Q: What does PET-OMAD-S (machine-learned potential) give for FeB-type lanthanum monosilicide?
A: The average volume per atom is 25 Å3/atom.
Experimentally, it has a volume of 25.16 Å³/atom (diffraction).

Task: estimate the PBE result for cobalt monoboride (space group Pnma).
Answer: average volume per atom 8 Å3/atom
When CoB (Pnma) is measured, the volume is 7.86 Å³/atom (diffraction).

Q: What does PBEsol give for B1 strontium sulfide?
A: The average volume per atom is 27 Å3/atom.
When it is measured, the volume is 27.14 Å³/atom (diffraction).

Task: estimate the PET-OMAD-S (machine-learned potential) result for Sn₆CuAg₅ (space group R3̄).
Answer: average volume per atom 22 Å3/atom

Q: What does PBE+D3(BJ) give for In₂SeS (space group R3m)?
A: The average volume per atom is 28 Å3/atom.

Task: estimate the rev-vdW-DF2 result for AlCuTi₂ (space group Pmmm).
Answer: average volume per atom 15 Å3/atom

Q: What does PBE give for ZrSr₂O₄ (space group Pbam)?
A: The average volume per atom is 15 Å3/atom.

Q: What does non-SCC DFTB+LJ (tight binding) give for C4Si (space group R-3m)?
A: The average volume per atom is 8 Å3/atom.